First-principles data

At the GGA-PBEsol level, manganese carbide (Mn₈C) (space group Fm-3m, cubic) (remark: doubtful) shows a B0 of 211 GPa. According to MS1, Cs5CoSO2 (space group P4/mmm) has an E_form of -1.09 eV/atom. According to HSE06@PBE, an ultrathin sheet of ordered CdS₀.₅Se₀.₅ (remark: doubtful) has a CBM depth below vacuum of 4.34 eV. At the r²SCAN level, copper sulfide (CuS) (space group P2₁/c, monoclinic) (on the lattice of AuS) shows a density of states N(E) averaged over approximately EF ± 0.4 eV of 0.515 states/eV per atom. According to PET-MAD-S 1.6+D3(BJ) (machine-learned potential), Te₂BiAsCl₂ (space group Cm, monoclinic) has a B0 of 21 GPa. According to HSE, Rb2ReCl6 (space group Fm-3m) has a volume per atom of 29.3 Å³ per atom. According to r²SCAN, VNiSi (space group Pnma) (-2% biaxial strain in the (010) plane) has a density of states N(E) averaged over approximately EF ± 0.4 eV of 0.748 states/eV per atom, a strain energy Es of 7.555 meV/atom and a mean biaxial stress (tension positive) of -5.228 GPa. At the DFT-LDA level, tin platinum sulfide (Sn₂PtS₆) (space group C2/m, monoclinic) shows a computed Eg^dir of 1.526 eV. At the GGA-PBEsol level, cesium copper nickel chloride (Cs₂CuNiCl₆) (space group P-3m1, trigonal) (remark: doubtful: the cell isn't fully relaxed) shows a total magnetic moment per atom of 0.29 μB per atom. At the r²SCAN level, cubic perovskite GaLaO₃ shows a volume per atom of 11.7 Å³ per atom. Experiment gives GaLaO3 (Pnma) a volume of 11.74 Å³/atom (diffraction). At the r²SCAN level, MnCo2Pb (space group Fm-3m) (on the lattice of MnCo2Sn) shows a total magnetic moment per atom of 1.33 μB per atom. According to HSE, scandium iron aluminum silicide (Sc₂FeAl₄Si₂) (space group I4/mmm, tetragonal) has an E_form of -0.41 eV/atom. At the r²SCAN level, α-PbO2-type GeO2 (space group Pbcn) (-1% biaxial strain in the (010) plane) shows a strain energy Es of 3.124 meV/atom and a mean biaxial stress (tension positive) of -4.964 GPa. At the r2SCAN+D3(BJ) level, CS₂ (space group P4₂/mnm, tetragonal) shows an E_form of 0.21 eV/atom. At the GGA-PBEsol level, Mo₄Ag₃ intermetallic (space group Fmmm, orthorhombic) shows a B0 of 201 GPa. At the DFT-LDA level, A15 GaMo₃ (space group Pm-3n, cubic) shows a density of states N(E) averaged over approximately EF ± 0.2 eV of 0.473 states/eV per atom. According to GGA-PBEsol, cesium lead bromide (CsPbBr₃) (space group P4/mbm, tetragonal) has a volume per atom of 39.2 Å³ per atom. As measured, CsPbBr3 (Pnma) has a volume of 39.66 Å³/atom (293 K, diffraction). At the B1WC level, ZrSiS4 (space group I41/amd) shows a computed electronic band gap of 2.55 eV. According to r²SCAN, Co₈Cu intermetallic (space group I4/mmm, tetragonal) (remark: doubtful: it includes the strain energy of another functional's geometry) has an E_form of 0.03 eV/atom. According to MACE-MPA-0 (machine-learned potential), hafnium gallium nitride (Hf₂GaN) (space group R3m, rhombohedral) has a Voigt–Reuss–Hill shear modulus of 76.65 GPa, a Young's modulus (Voigt–Reuss–Hill average) of 194.6 GPa, an elastic tensor component C11 of 229.4 GPa, an elastic tensor component C12 of 81.14 GPa, an elastic tensor component C13 of 101.2 GPa and an elastic tensor component C33 of 243.6 GPa. At the GGA-PBEsol level, magnesium erbium telluride (Mg₃ErTe₄) (space group Cmmm, orthorhombic) shows a volume per atom of 27.2 Å³ per atom. At the HSE level, La6Bi3PSe2 (space group C2/m) shows a volume per atom of 32.0 Å³ per atom. At the HSE level, scandium rhodium boride (Sc₂Rh₆B) (space group Fm-3m, cubic) shows a computed electronic band gap of 0.00 eV. At the v2-sregTM level, TaW₆Co intermetallic (space group P4/mmm, tetragonal) (on the lattice of TaW6Mo) shows a total magnetic moment per atom of 0.25 μB per atom. At the PBEsol+D3 level, SrGeF (space group R-3m, rhombohedral) (+4.5% shear strain between [1-100] and [11-20]) shows a harmonic average of the effective mass of holes over crystal directions of 0.891 mₑ, a strain energy Es of 4.628 meV/atom and a shear stress component of 1.627 GPa. At the r²SCAN level, Na2UO4 (space group Pbam) shows a total (electronic + ionic) dielectric constant of 10.3. According to GGA-PBEsol, scandium hafnium tantalum oxide (ScHfTaO₆) (space group P-31c, trigonal) (-0.75% biaxial strain in the (0001) plane) has a strain energy Es of 1.750 meV/atom and a mean biaxial stress (tension positive) of -2.973 GPa. According to GGA-PBEsol, Zn7CuO8 (space group P4/mmm) (+2% biaxial strain in the (110) plane, other dimensions held) has a total magnetic moment per atom of 0.03 μB per atom. At the HSE level, LaAsO₄ (space group I4₁/amd, tetragonal) (on the lattice of LaVO4) shows an elastic tensor component C33 of 281.8 GPa, an elastic tensor component C44 of 41.42 GPa, a VRH Poisson's ratio of 0.337, a vL (polycrystal) of 5.553 km/s, a transverse sound velocity vt of the polycrystalline aggregate of 2.756 km/s and a θD^el of 372.4 K. At the GGA-PBEsol level, L12 Ir₃Ti (at 2 GPa) shows a computed electronic band gap of 0.00 eV. According to PET-OMat-S (machine-learned potential), NiAgPd₂In₂ intermetallic (space group P3m1, trigonal) (remark: without LO-TO splitting) has a highest phonon wavenumber at q = 0 (without LO–TO splitting) of 180 1/cm. According to WC, MnRuSi4 (space group P4/mmm) (remark: doubtful: it includes the strain energy of another functional's geometry) has an E_form of -0.41 eV/atom.